- Pb₅SSe₄ (C2/m, monoclinic): HSE12s cell volume per atom 29 Å³/atom
- TiTeH₂ (Cm, monoclinic): PET-MAD-S 1.6 (machine-learned potential) cell volume per atom 12 Å³/atom
- body-centered cubic Mo, -1% uniaxial strain along [110]: PET-OMat-S (machine-learned potential) cell volume per atom 16 Å³/atom [lab value: unstrained Mo (Im-3m): volume = 15.57 Å³/atom (diffraction)]
- In₃GaN₄ (P4̄m2, tetragonal): r²SCAN cell volume per atom 15 Å³/atom
- MgS (F-43m): PET-OMat-S (machine-learned potential) cell volume per atom 23 Å³/atom [lab value: MgS (Fm-3m): volume = 17.61 Å³/atom (diffraction)]
- Sr₂GeO₄ (P2₁/m, monoclinic): MS-B86bl cell volume per atom 16 Å³/atom
- RuNiAgAl₂ (I4mm, tetragonal): optB86b-vdW cell volume per atom 14 Å³/atom
- Zr₃S₃SeTe₂ (Cm, monoclinic), +1.5% biaxial strain in the (001) plane: rVV10 cell volume per atom 27 Å³/atom
- InAl₃AsBi₃ (Amm2, orthorhombic): BEEF-vdW cell volume per atom 33 Å³/atom
- SrMgZnGa₂ (I4̄m2, tetragonal), at 4 GPa: WC cell volume per atom 20 Å³/atom
- Cd₃HgSTe₃ (P3m1, trigonal): DFT-LDA cell volume per atom 31 Å³/atom
- Pd₅Sn (C2/m, monoclinic), +3% biaxial strain in the (010) plane: PET-OMat-S (machine-learned potential) cell volume per atom 16 Å³/atom
- Cs₂Be₂BrCl₅ (Cm, monoclinic): optPBE-vdW cell volume per atom 29 Å³/atom
- Ru₂CdAl₃ (Cmmm, orthorhombic): r²SCAN cell volume per atom 14 Å³/atom
- K4HClBr2 (P2/m), +2.25% biaxial strain in the (001) plane: r²SCAN cell volume per atom 33 Å³/atom
- Ba₄PbO₅ (I4, tetragonal), +2% biaxial strain in the (001) plane: r²SCAN cell volume per atom 21 Å³/atom